With HSE06, we obtain for substitutional gallium on the germanium site in rhombohedral GeSi$_{12}$C (space group R3m, no. 160) (substitution level 1/4) (remark: doubtful: it includes the strain energy of another functional's geometry) a ΔE$_{sub}$ of 0.74 eV. With PBEsol, we obtain for substitutional arsenic on the silicon site (site 9 of 9) in monoclinic ordered Ge$_{0.4375}$Si$_{0.5625}$ (space group Cm, no. 8) (substitution level 1/27) (remark: doubtful: the k-mesh, or the interpolation on it, may be too coarse) a calculated maximum gap around the Fermi energy of 0.284 eV. With MACE-MPA-0 (machine-learned potential), we obtain for neutral aluminum on the titanium site (next to 3 Al, 3 Ni, 5 Ru and 3 Ti) in trigonal Ti$_{2}$Ru$_{2}$NiAl (space group P3m1, no. 156) (36-atom supercell, elemental reference states) a ΔE$_{f}$ of -0.15 eV. With PBEsol, we obtain for neutral arsenic on the tellurium site in a sheet of TeAsCl (cell size N$_{atoms}$ = 36) (remark: doubtful) a WF of 6.73 eV. With SevenNet-l3i5 (machine-learned potential), we obtain for substitutional tin on the platinum site in cubic CoPt$_{3}$ (space group Pm-3m, no. 221) (substitution level 1/24) a ΔE$_{sub}$ of -0.40 eV. Calculations on a monoclinic LiCaGaN$_{2}$(010) slab (space group P2$_{1}$/c, no. 14) (6.9 Å slab) with PET-OMat-S (machine-learned potential) yield a specific surface energy of 1.19 J/m2. Calculations on CaPtAl (space group Pbcm) with r2SCAN yield a volume of 20.8 A^3/atom. Experiment gives CaPtAl (Pnma) a volume of 19.82 Å³/atom (293 K, diffraction). With r2SCAN, we obtain for tetragonal Ga$_{4}$SiGeSe$_{2}$ (space group I-4, no. 82) a formation energy of -0.33 eV/atom. Calculations on triclinic BaAgF$_{5}$ (space group P-1, no. 2) with HISS (remark: doubtful) yield an average electron effective mass of 3.48 m_0. Calculations on Rb2NaRhF6 (space group Fm-3m, cubic) with HISS yield a calculated electronic band gap of 5.86 eV. With r2SCAN, we obtain for the (001) surface of TlI3 (space group Pnma) (14.4 Å film) a specific surface energy of 0.08 J/m2. Calculations on the (11-20) surface of Be2HgZnTe4 (space group P3m1) (6.3 Å film) with PBEsol yield a valence band maximum below the vacuum level of 5.45 eV.